Simulation summary

formula	symmetry	system	method	average volume per atom [Å³/atom]	expt.
rock-salt silver bromide	Fm3̄m, no. 225	at 8 GPa	PET-OMAD-S (machine-learned potential)	20.3	AgBr (Fm-3m) at ambient pressure: volume = 24.07 Å³/atom (diffraction)
TiN (titanium nitride)	-	+3.6% uniaxial strain along [001]	MACE-MPA-0 (machine-learned potential)	9.8	unstrained TiN (Fm-3m): volume = 9.51 Å³/atom (diffraction)
L12 ScPt₃	-	-	DFT-PBE	16.1	volume = 15.45 Å³/atom (diffraction)
Li₂O (lithium oxide)	Fm3̄m, no. 225	at 9 GPa	PET-MAD-S 1.6 (machine-learned potential)	7.3	Li2O (Fm-3m) at ambient pressure: volume = 8.23 Å³/atom (diffraction)
zinc-blende ZnS	-	+1% uniaxial strain along [111]	PET-MAD-S 1.6 (machine-learned potential)	19.7	unstrained ZnS (F-43m): volume = 20.51 Å³/atom (diffraction)
Ta3TiC2	P3m1	-	DFT-PBEsol	13.4	-
CoNiSi4	P4/mmm	-	DFT-PBE	13.0	-
WVN₂	P6̄m2, no. 187	-	DFT (LDA)	9.1	-